rigid-ion Morse (force field) gives Sr2TiZrO6 (P4/mmm) (at 2 GPa) a volume per atom of 13 Å³ per atom.
PET-OMAD-S (machine-learned potential) gives ScGaSi₂O₇ (C2, No. 5) (P = 15 GPa) a volume per atom of 10 Å³ per atom.
MACE-MPA-0 (machine-learned potential) gives Y₂MnNiO₆ (P-6m2, No. 187) a volume per atom of 13 Å³ per atom.
DFT (PBEsol) predicts that kesterite CZTSe (I-4, No. 82) (under uniaxial strain of -1.5% in the [001] direction) has a volume per atom of 23 Å³ per atom. In experiments on unstrained Cu2ZnSnSe4 (I-42m), the volume is 22.93 Å³/atom (diffraction).
DFT (PBEsol) predicts that Pb₆S₅Se (C2/m, No. 12) (P = 4 GPa) has a volume per atom of 25 Å³ per atom.
DFT (r2SCAN) gives KBiF₄ (Cmmm, No. 65) a volume per atom of 20 Å³ per atom.
PBEsol+SOC gives PbGe3 (P-4m2) a volume per atom of 27 Å³ per atom.
rVV10 predicts that TaWS₄ (P-6m2, No. 187) has a volume per atom of 19 Å³ per atom.